At the DFT (PBE) level, hexagonal ZnTiO3 shows a formation enthalpy of -2.4 eV per atom. Experimentally, it has a formation enthalpy of -309.1 kcal/mol (298 K).

According to PW91, Ge2Sn3SiN8 (Cm) (remark: doubtful: it includes the strain energy of another functional's geometry) has a formation enthalpy of 0.0 eV per atom.

According to PBE+D3(BJ), Mo2ReS5Se (Cm) has a formation enthalpy of -0.8 eV per atom.

At the revTPSS level, ordered Sc0.5In0.5N (I4_1/amd) (remark: doubtful: it includes the strain energy of another functional's geometry) shows a formation enthalpy of -0.8 eV per atom.

According to DFT (PBE), the indium scandium oxide InScO3 (R3c) has a formation enthalpy of -2.5 eV per atom.

At the PET-OMat-S+D3(BJ) (machine-learned potential) level, ordered Si2.5Ge0.5N4 (I-4) shows a formation enthalpy of -1.0 eV per atom.

At the DFT (PBEsol) level, milotaite (PdSbSe) shows a formation enthalpy of -0.4 eV per atom.

At the SevenNet-l3i5 (machine-learned potential) level, Zr2CO (P4/mmm) shows a formation enthalpy of -1.7 eV per atom.

According to AM05, orthorhombic PtSi (remark: doubtful: it includes the strain energy of another functional's geometry) has a formation enthalpy of -0.7 eV per atom. Measurements on it find a formation enthalpy of -120 kJ/mol, or -0.62 eV/atom (298.15 K).

According to DFT-LDA, ordered MoSe0.5Te1.5 (Pm) (remark: doubtful: it includes the strain energy of another functional's geometry) has a formation enthalpy of -0.3 eV per atom.

According to SevenNet-0 (machine-learned potential), YTaSi2 (Pmc21) has a formation enthalpy of -0.6 eV per atom.

According to revTPSS, BPS4 (I-4) (remark: doubtful: it includes the strain energy of another functional's geometry) has a formation enthalpy of -0.3 eV per atom.

At the PW91 level, the cesium rubidium lead chloride Cs3Rb5Pb2Cl12 (R32) (remark: doubtful: it includes the strain energy of another functional's geometry) shows a formation enthalpy of -1.8 eV per atom.

According to DFT (PBE), Pb3Se2Te (P2_1/m) (remark: doubtful: it includes the strain energy of another functional's geometry) has a formation enthalpy of -0.5 eV per atom.

At the DFT (PBEsol) level, Cu2GaAlO4 (Pnnm) shows a formation enthalpy of -1.8 eV per atom.

At the DFT (r2SCAN) level, PbGeSe2 (I41/amd) (remark: doubtful: it includes the strain energy of another functional's geometry) shows a formation enthalpy of -0.4 eV per atom.